DFT results

Crystal	Symmetry	Case	Method	Remark	Result	observed
BaMgAsH	P3m1	(11-20) surface, 9.0 Å film	HSE06	-	ionization energy 4.53 eV	-
MgMnF4	C2/c	(110) surface, 9.2 Å film	HSE06	-	net magnetization 0.83 μB per atom	-
ordered Cd0.8Zn0.2S0.8Te0.2	Imm2	neutral S vacancy (site 4 of 4), pure-element reservoirs, 30-atom supercell	r²SCAN+rVV10	-	formation enthalpy 3.26 eV	-
LuWO4Cl	P-1	Te substituting for Cl, 1 in 4	PBEsol	-	energy of substitution 3.43 eV	-
V(001)	Pm-3n	11.2 Å slab	HSE06	doubtful: it includes the strain energy of another functional's geometry	surface energy γ 2.95 J/m²	V (bcc, Im-3m): mean surface energy = 2.5 J/m²
RbK2P(110)	Fm-3m	11.2 Å slab	HSE06	-	ionization energy 2.55 eV	-
ScVO4	C2/c	substitutional Ge impurity at the vanadium site, site fraction 1/4	r2SCAN	-	lattice parameter along the a axis 6.883 Å; b lattice parameter 10.61 Å; unit-cell edge length c 4.868 Å; average of the 4 shortest interatomic distances from the doping site 1.775 Å; relative change in volume per atom -0.034 %	-
Al5NAs4	Cm	-	PET-MAD-S 1.6 (machine-learned potential)	-	shear modulus (VRH average) 50.03 GPa; Young's modulus (Voigt–Reuss–Hill average) 124.4 GPa; VRH Poisson's ratio 0.244; isotropic aggregate VP 6.253 km/s; shear sound speed (polycrystalline) 3.640 km/s; θD^el 444.9 K	-
chalcopyrite AgInSe2	-	substitutional Ge impurity at the In site, site fraction 1/8	LDA	-	calculated E_LUMO − E_HOMO 0.000 eV	-
Ta4NbW	P4/mmm	-	MACE-MPA-0 (machine-learned potential)	without LO-TO splitting	highest Γ-point phonon frequency 187 cm⁻¹	-
Cu2HfSe3	P21/m	neutral Se vacancy (next to 3 Cu and 1 Hf), 24-atom supercell	SCAN0	-	calculated width of the largest electronic gap close to EF 2.025 eV; calculated E_LUMO − E_HOMO 2.025 eV	-
ordered Cd0.5Hg0.5S(11-20)	P3m1	10.4 Å slab	HSE06	-	electron affinity (EA) 4.21 eV	-
MoPAs	Cmc21	(010) surface, 17.2 Å film	PBEsol	-	workfunction 4.79 eV	-
Co2Ni3Cu	P-3m1	(0001) surface, 6.1 Å film	r²SCAN+rVV10	-	workfunction 4.82 eV	-
MgZrAu6	C2/m	substitutional Ta impurity at the Zr site, site fraction 1/4	r2SCAN	-	lattice parameter along the a axis 9.100 Å; b lattice parameter 4.205 Å; unit-cell edge length c 8.309 Å; average of the 12 shortest interatomic distances from the doping site 2.891 Å; relative change in volume per atom -0.755 %	-
NiV2Se6	C2/m	two-dimensional structure, 2 layers thick	HSE06+D3(BJ)	-	calculated bandgap energy 0.00 eV	-
SrMgZnGa2	I-4m2	substitutional Cd impurity at the Ga site, site fraction 1/10	GAM	-	density of states within about 0.4 eV of the Fermi energy 0.448 states/eV per atom	-
MoIr2Co	Amm2	neutral Ir vacancy (site 2 of 3), pure-element reservoirs, 32-atom supercell	HSE06	doubtful: it includes the strain energy of another functional's geometry	formation enthalpy 3.18 eV	-
ZnTe	F-43m	Ti substituting for Zn, 1 in 16	HSE06	-	calculated width of the largest electronic gap close to EF 1.890 eV; calculated E_LUMO − E_HOMO 1.890 eV; cell spin magnetic moment 2 μB; largest on-site spin moment 1.677 μB	undoped ZnTe (F-43m): band gap = 2.39 eV (2 K)
V3Mo3Al	P-1	(001) surface, 11.4 Å film	r2SCAN	-	average nearest-neighbor distance ⟨dNN⟩ 2.543 Å; geometric slab thickness excluding atomic radii 10.56 Å; minimum distance between any two atoms 2.327 Å	-
ordered W0.6Mo0.4	Fmmm	-	r²SCAN+rVV10	-	density of states within about 0.2 eV of the Fermi energy 0.468 states/eV per atom	-
CaScSe2	-	film, in (100) orientation,, t_film ≈ 8 Å, surface ∥ parent {110}_cubic, outermost Ca → Sr	HSE06	-	calculated bandgap energy 0.00 eV	-
Ir8Rh	I4/mmm	(100) surface, 16.2 Å film	r2SCAN	-	density of states within about 0.2 eV of the Fermi energy 1.150 states/eV per atom	-
La5RuTe4	I4/m	-	PBEsol	-	C33 118.7 GPa; C44 16.39 GPa; VRH Poisson's ratio 0.284; isotropic aggregate VP 3.652 km/s; shear sound speed (polycrystalline) 2.004 km/s; θD^el 210.3 K	-
Sc5Ge3	P63/mcm	Na substituting for Ge, 1 in 12	r2SCAN	-	energy of substitution 4.67 eV	-
CaPdO3	P6322	substitutional Na impurity at the Ca site, site fraction 1/6	DSH	-	calculated E_LUMO − E_HOMO 0.000 eV; cell spin magnetic moment 1 μB; largest on-site spin moment 0.118 μB	-
HgSb2	-	film, in (110) orientation,, ~10 Å thick, outermost Sb replaced by As	HSE06	-	calculated bandgap energy 0.00 eV	-
Mg5In	C2	Zn substituting for Mg (site 5 of 5), 1 in 50	PBEsol	-	density of states within about 0.4 eV of the Fermi energy 0.406 states/eV per atom	-
YSc6GaN8	Pmm2	neutral N self-interstitial, pure-element reservoirs, 32-atom supercell	PET-OMat-S (machine-learned potential)	-	formation enthalpy 1.67 eV	-
CoPtCu(100)	I4mm	6.7 Å slab	LDA	-	workfunction 5.09 eV	-
Ca2Fe2Ge2N	C2/m	-	SevenNet-l3i5 (machine-learned potential)	-	cell volume per atom 16.7 Å3/atom	-
RbTiSe2(001)	C2/c	8.3 Å slab	r2SCAN	-	ionization energy 4.30 eV	-